First-principles data

We ran MACE-MPA-0 (machine-learned potential) on CdPb₇Te₈ (space group R3m, #160) (remark: without LO-TO splitting) and found that its highest phonon wavenumber at q = 0 (without LO–TO splitting) is 135 cm-1.
When gamma-selenium dioxide (+1.8% [001]/[100] shear strain) is calculated with B1WC, the computed min. direct gap is 5.137 eV.
We ran r²SCAN+D3(BJ)-ATM on C₂N₂O₆S₂ (space group C2/c, #15) (pressure: 4.5 GPa) (remark: doubtful) and found that its hole effective mass (harmonic mean over directions) is 5.344 mₑ.
We ran optB88-vdW on C₃S₈ (space group P1̄, #2) (pressure: 3 GPa) and found that its average volume per atom is 18.0 Å³ per atom. Measurements on C3S8 (P-1) at ambient pressure find a volume of 20.98 Å³/atom (diffraction).
When Ti2MoTe6 (space group C2/m) is calculated with DFT-HSE06, the net spin moment is 0.20 μ_B/atom.
When Hf2FeIn (space group P4/mmm) is calculated with DFT-PBEsol, the net spin moment is 0.17 μ_B/atom.
When Lu₂WMo (space group P4mm, #99) is calculated with MACE-MPA-0 (machine-learned potential), the elastic stiffness constant C44 is 48.24 GPa, the Poisson's ratio (Voigt–Reuss–Hill average) is 0.282, the polycrystalline P-wave velocity is 3.616 km s⁻¹, the v_t (polycrystal) is 1.991 km s⁻¹ and the Debye temperature Θ_D from the average sound velocity is 238.3 K.
When Sc₂PtAl₄Pb₂ (space group I4/mmm, #139) is calculated with OFR2, the computed energy gap is 0.00 eV.
When ZrTaCr₂C₄ (space group R3̄m, #166) is calculated with PET-OMat-S (machine-learned potential) (remark: without LO-TO splitting), the highest phonon wavenumber at q = 0 (without LO–TO splitting) is 644 cm-1.
We ran DFT-r2SCAN on PtGe₃Ni₂Si₃ (space group Amm2, #38) (pressure: 12 GPa) (remark: doubtful) and found that its density of states within about 0.2 eV of the Fermi energy is 0.357 states/eV per atom.
When Mn₂AlGa (space group P4/mmm, #123) is calculated with SevenNet-0 (machine-learned potential), the bulk elastic modulus is 108 GPa.
When ZrNbCr₂Ge₂ (space group P4mm, #99) is calculated with LDA+SOC, the net spin moment is 0.10 μ_B/atom.